[r²SCAN] Au3BiTe4 [C2/m, #12]: density = 9.822 g/cm³, mean distance to the nearest neighbour = 2.807 Å, lattice constant a = 11.62 Å, lattice constant b = 8.468 Å, lattice constant c = 4.505 Å, β of the conventional cell = 91.86 °
[r²SCAN] BaCdCu [P-6m2]: density = 5.891 g/cm³, mean distance to the nearest neighbour = 2.995 Å, lattice constant a = 4.696 Å, lattice constant c = 4.624 Å, mean distance from the Cd site to its 3 nearest neighbours = 2.711 Å
[r²SCAN] AgCu8 [I4/mmm, #139]: density = 9.392 g/cm³, mean distance to the nearest neighbour = 2.503 Å, lattice constant a = 7.747 Å, lattice constant c = 3.631 Å, mean distance from the Ag site to its 12 nearest neighbours = 2.625 Å
[r²SCAN] Cs2Na2HfSe3S [P1, #1]: density = 3.714 g/cm³, mean distance to the nearest neighbour = 2.802 Å, lattice constant a = 6.881 Å, lattice constant b = 6.882 Å, lattice constant c = 7.894 Å, mean distance from the Na site to its 4 nearest neighbours = 2.866 Å
[rev-vdW-DF2] selenium [I4/mmm, #139]: density = 5.155 g/cm³, lattice constant a = 3.161 Å, lattice constant c = 10.19 Å [lab value: Se (grey, P3121): density = 4.8 g/cm³ (298 K)]
[HSE06] Ni2GeO4 [Fd-3m], +2% biaxial strain in the (001) plane: density = 5.930 g/cm³, mean distance to the nearest neighbour = 1.859 Å, shortest distance from Ni to its first shell of neighbours = 2.042 Å, longest distance from Ni to its first shell of neighbours = 2.095 Å, strain normal to the (001) plane = -1.883 %
[r²SCAN] ZrNbGaC [P63mc, #186]: density = 7.084 g/cm³, mean distance to the nearest neighbour = 2.384 Å, lattice constant a = 3.217 Å, lattice constant c = 13.91 Å, mean distance from the Ga site to its 12 nearest neighbours = 3.056 Å
[PBEsol] MgPb2SnTe4 [C2/m, #12]: density = 7.159 g/cm³, mean distance to the nearest neighbour = 3.066 Å, lattice constant a = 14.79 Å, lattice constant b = 4.439 Å, lattice constant c = 7.657 Å, β of the conventional cell = 99.76 °
[PBEsol] TaW2Ru [F-43m]: density = 17.31 g/cm³, mean distance to the nearest neighbour = 2.725 Å, lattice constant a = 6.294 Å, mean distance from the Ru site to its 8 nearest neighbours = 2.725 Å
[r²SCAN] YIrGa5 [P4/mmm, #123]: density = 8.250 g/cm³, mean distance to the nearest neighbour = 2.667 Å, lattice constant a = 4.315 Å, lattice constant c = 6.807 Å, mean distance from the Ir site to its 8 nearest neighbours = 2.539 Å
[r²SCAN] KIn3Br4 [Cmmm, #65]: density = 4.006 g/cm³, mean distance to the nearest neighbour = 3.301 Å, lattice constant a = 9.401 Å, lattice constant b = 13.26 Å, lattice constant c = 4.677 Å, mean distance from the K site to its 6 nearest neighbours = 3.290 Å
[r²SCAN] AuIn [I41/amd, #141]: density = 12.72 g/cm³, mean distance to the nearest neighbour = 2.994 Å, lattice constant a = 4.235 Å, lattice constant c = 9.075 Å, mean distance from the In site to its 12 nearest neighbours = 3.067 Å
[r²SCAN] MgCuF4 [P21/c]: density = 4.087 g/cm³, lattice constant b = 4.607 Å, lattice constant c = 5.681 Å, β of the conventional cell = 110.7 °
[HSE06] Be2Hg4Te5Se [Cm, #8]: density = 7.307 g/cm³, mean distance to the nearest neighbour = 2.509 Å, lattice constant a = 7.524 Å, lattice constant b = 13.10 Å, lattice constant c = 7.092 Å, β of the conventional cell = 90.47 °
[PBEsol] indium arsenide [P42/mnm, #136]: density = 5.279 g/cm³, mean distance to the nearest neighbour = 2.622 Å, lattice constant a = 7.436 Å, lattice constant c = 4.317 Å, mean distance from the As site to its 4 nearest neighbours = 2.644 Å [lab value: InAs (zincblende, F-43m): density = 5.7 g/cm³ (298 K)]
[r²SCAN] Si4C3Ge [P-43m], +1.5% biaxial strain in the (001) plane: density = 3.556 g/cm³, mean distance to the nearest neighbour = 2.006 Å, shortest distance from Ge to its first shell of neighbours = 2.207 Å, longest distance from Ge to its first shell of neighbours = 2.207 Å, strain normal to the (001) plane = -1.036 %
[HSE06+D3] CuAuC8N6 [Cm, #8]: density = 2.978 g/cm³, mean distance to the nearest neighbour = 1.285 Å, lattice constant a = 12.11 Å, lattice constant b = 7.567 Å, lattice constant c = 6.062 Å, β of the conventional cell = 117.8 °
[r²SCAN] AgSnSb [F-43m, #216], uniaxial strain ∥ [001]: +0.75%: density = 7.313 g/cm³, mean distance to the nearest neighbour = 2.951 Å, shortest distance from Sb to its first shell of neighbours = 2.951 Å, longest distance from Sb to its first shell of neighbours = 2.951 Å, mean transverse strain = -0.260 %
[r²SCAN] BGa2As2Sb [P3m1, #156]: density = 5.497 g/cm³, mean distance to the nearest neighbour = 2.298 Å, lattice constant a = 3.905 Å, lattice constant c = 9.649 Å, mean distance from the B site to its 4 nearest neighbours = 2.299 Å
[r²SCAN] BaIrNiAu [R3m, #160]: density = 10.54 g/cm³, mean distance to the nearest neighbour = 2.674 Å, lattice constant a = 4.413 Å, lattice constant c = 16.40 Å, mean distance from the Au site to its 6 nearest neighbours = 2.613 Å
[r²SCAN] Be2Sn2BiSb3 [C2, #5]: density = 5.976 g/cm³, mean distance to the nearest neighbour = 2.565 Å, lattice constant a = 13.73 Å, lattice constant b = 6.114 Å, lattice constant c = 6.128 Å, β of the conventional cell = 116.4 °
[r²SCAN] MgCdZn2S4 [P3m1, #156]: density = 3.776 g/cm³, mean distance to the nearest neighbour = 2.376 Å, lattice constant a = 3.937 Å, lattice constant c = 12.96 Å, mean distance from the S site to its 4 nearest neighbours = 2.420 Å
[r²SCAN] YRhPtZn [F-43m, #216]: density = 11.03 g/cm³, mean distance to the nearest neighbour = 2.807 Å, lattice constant a = 6.482 Å, mean distance from the Pt site to its 8 nearest neighbours = 2.807 Å
[r2SCAN+D3(BJ)] indium monosulfide [R-3m, #166]: density = 4.604 g/cm³, mean distance to the nearest neighbour = 2.522 Å, lattice constant a = 3.876 Å, lattice constant c = 24.44 Å, shortest distance from In to another atom = 2.522 Å [lab value: InS (Pnnm): density = 5.18 g/cm³]
[r²SCAN] Zr3NbPd4Ga4 [Cm]: density = 8.914 g/cm³, mean distance to the nearest neighbour = 2.685 Å, lattice constant a = 8.679 Å, lattice constant b = 8.682 Å, lattice constant c = 5.721 Å, β of the conventional cell = 112.2 °
[r²SCAN] AgMg4Zn [Cmmm]: density = 3.874 g/cm³, mean distance to the nearest neighbour = 2.830 Å, lattice constant b = 10.89 Å, lattice constant c = 4.615 Å, mean distance from Zn to its 12 nearest neighbours = 2.975 Å, mean distance from Mg to its 12 nearest neighbours = 3.086 Å
[r²SCAN] cubic antiperovskite rubidium auride oxide: density = 4.644 g/cm³, mean distance to the nearest neighbour = 2.987 Å, lattice constant a = 5.516 Å, mean distance from the Rb site to its 2 nearest neighbours = 2.758 Å [lab value: a = 5.501 Å (X-ray diffraction)]
[r²SCAN] K2TaSCl5 [I4mm]: density = 3.170 g/cm³, mean distance to the nearest neighbour = 2.611 Å, lattice constant a = 6.892 Å, lattice constant c = 10.33 Å, mean distance from the K site to its 12 nearest neighbours = 3.518 Å
[r²SCAN] CaMgSn [F-43m]: density = 3.350 g/cm³, mean distance to the nearest neighbour = 3.089 Å, lattice constant a = 7.134 Å, mean distance from the Sn site to its 8 nearest neighbours = 3.089 Å
[PBEsol] Na2Au2SnPbO4 [C2, #5]: density = 8.497 g/cm³, mean distance to the nearest neighbour = 2.150 Å, lattice constant a = 8.899 Å, lattice constant b = 7.956 Å, lattice constant c = 6.088 Å, β of the conventional cell = 131.2 °
[r²SCAN] ordered Ga0.25Al0.75Sb [P3m1, #156]: density = 4.516 g/cm³, mean distance to the nearest neighbour = 2.667 Å, lattice constant a = 4.347 Å, lattice constant c = 14.33 Å, mean distance from the Sb site to its 4 nearest neighbours = 2.670 Å
[r2SCAN+rVV10] HfMoS3Te [P3m1, #156]: density = 6.234 g/cm³, mean distance to the nearest neighbour = 2.529 Å, lattice constant a = 3.513 Å, lattice constant c = 12.41 Å, mean distance from the Mo site to its 3 nearest neighbours = 2.424 Å